DFT results

formula	space group	case	method	remark	result	expt.
YNiGe	Pnma	Ta substituting for Y, 1 in 8	AM05	doubtful: it includes the strain energy of another functional's geometry	substitution energy 1.7 eV	-
Sr4Mg5La	P4/mmm, #123	-	PET-MAD-S 1.6 (machine-learned potential)	-	volume 36 Å³/atom	-
MoIr2Co (100)	I4/mmm, #139	5.7-Å-thick slab	r²SCAN+rVV10	-	density of states within about 0.2 eV of the Fermi level 1.099 states/eV per atom; spin polarisation near the Fermi level -0.02 %; largest spin moment on one atom 2.070 μB	-
chalcopyrite CuGaSe2	I-42d	Cr substituting for Cu, 1 in 8	r²SCAN	-	lattice constant a 5.641 Å; lattice constant c 11.13 Å; mean distance from the doped site to its 4 nearest neighbours 2.528 Å; change in volume per atom 1.492 %	-
SrLuF5	C2/c	-	r²SCAN	-	lattice constant a 4.259 Å; lattice constant b 15.52 Å; lattice constant c 5.622 Å; density 6.401 g/cm³; mean distance to the nearest neighbour 2.266 Å; β of the conventional cell 93.11 °	-
MgAuCu2	I4/mmm	(100) surface, 7.7 Å film	r²SCAN	-	surface energy 1.3 J/m2	-
PbSn2S3	P-3m1, #164	antimony atom occupying a lead lattice site, on 1 of 4 sublattice sites	HSE06	doubtful: it includes the strain energy of another functional's geometry	substitution energy 1.2 eV	-
Au4CuGa (010)	Cmmm, #65	10.9-Å-thick slab	HSE06	-	density of states within about 0.2 eV of the Fermi level 0.277 states/eV per atom	-
Sr3Hf2O7	Ccce, #68	sulfur atom occupying an oxygen lattice site (site 2 of 3), on 1 of 14 sublattice sites	MACE-MPA-0 (machine-learned potential)	-	substitution energy 2.6 eV	-
TaSe2	R-3m, #166	ultrathin sheet, layer number N = 1	vdW-DF2	-	work function 5.1 eV	TaSe2 (P63/mmc): work function = 5.5 eV (film, 4 layers, in-situ ultraviolet photoemission)
Ta4VGe3	I4/mcm, #140	-	PBEsol	-	density of states within about 0.4 eV of the Fermi level 0.552 states/eV per atom; shear modulus (Hill average) 111.3 GPa; Young's modulus (Hill average) 284.0 GPa; elastic constant C11 388.9 GPa; elastic constant C12 152.1 GPa; elastic constant C13 112.5 GPa	-
CrB-type ScSi	Cmcm	Ir substituting for Si, 1 in 14	r²SCAN	-	density of states within about 0.4 eV of the Fermi level 0.545 states/eV per atom	-
PtAu	Cmmm, #65	-	LDA	-	volume 16 Å³/atom	-
CaRu2O6 (11-20)	P-31m, #162	10.4-Å-thick slab	HSE06	doubtful: it includes the strain energy of another functional's geometry	surface energy 0.3 J/m2	-
Cs3H2F	P-3m1, #164	neutral interstitial lithium, supercell size: 24 atoms	HSE06	-	computed widest gap near the Fermi level 3.392 eV; computed gap between filled and empty levels 0.000 eV	-
Fr2MoAgBr6	Fm-3m, #225	cesium atom occupying a francium lattice site, on 1 of 8 sublattice sites	OFR2	doubtful: it includes the strain energy of another functional's geometry	substitution energy -0.1 eV	-